Calculated properties

Task: estimate the PBEsol+D3(BJ) result for beta-Li3Sb.
Answer: cell volume per atom 16 Å³/atom
In the lab, Li3Sb (Fm-3m) shows a volume of 17.64 Å³/atom (diffraction).

Task: estimate the HSE06 result for 4H diamond (C).
Answer: theoretical band gap 6.3 eV
Measurements on C (diamond) find a band gap of 5.5 eV (indirect, CVD diamond, EELS).